- ordered GaP₀.₈As₀.₂ [No. 160]: DFT-PBE electron effective mass 0.08 mₑ
- Y₂AlSi₂ [No. 71], uniaxial [010] strain of +3%: PET-OMAD-S (machine-learned potential) volume per atom 20.1 A^3/atom; vs experiment: unstrained Y2AlSi2 (Immm): volume 20.17 Å³/atom (diffraction)
- TaSnS₂ [No. 194], under biaxial strain of -1% in the (0001) plane: DFT (r2SCAN) lattice parameter a 3.293 Å, unit-cell parameter c 17.57 Å, mass density 7.322 g/cm3, nearest-neighbor distance averaged over all atoms 2.554 Å, shortest S–neighbor distance in the first coordination shell 2.464 Å, maximum distance from S to its first-shell neighbors 2.464 Å; vs experiment: unstrained TaSnS2 (P63/mmc): a = 3.298, c = 17.4 Å (diffraction), density 7.31 g/cm³ (density from cell, neutron powder diffraction)
- AlB₃N₄ [No. 44], under 1.5 GPa: GFN1-xTB (tight binding) (remark: doubtful) hole effective mass m_h* harmonically averaged over directions 1.327 mₑ